Simulation summary

Formula & Space group & observed & Functional & Result \\
\hline
CdCl2-type nickel diiodide & - & formation enthalpy = -96.42 kJ/mol (298.15 K, value selected in a critical review of measurements) & HSEsol & energy of formation -0.6 eV per atom \\
tetraberyllium boride & P4/nmm & bulk modulus = 132 GPa (ceramic, contains BeO and BeB2 impurities, some porosity) & HSE06 & bulk modulus 142 GPa \\
C14 Mn$_{2}$Sc & - & - & BLYP & spin moment of Mn 1.75 μB \\
schafarzikite (FeO$_{4}$Sb$_{2}$) & - & - & HSE06 & calculated least direct gap 2.05 eV \\
3R-copper indium oxide & - & volume = 13.60 Å³/atom (diffraction) & revTPSS & volume 14 Å³ per atom \\
hcp Tc & P63/mmc & - & optB88-vdW & elastic constant C33 543 GPa; elastic constant C44 125 GPa; elastic constant C66 129 GPa \\
W & Im-3m & bulk modulus = 299 GPa (single crystal, from elastic constants) & SCAN & bulk modulus 330 GPa \\
C15 GdIr$_{2}$ & - & saturation moment per atom = 2.28 μB (cubic Laves) & r2SCAN+D3 & net moment 2.4 μB per atom \\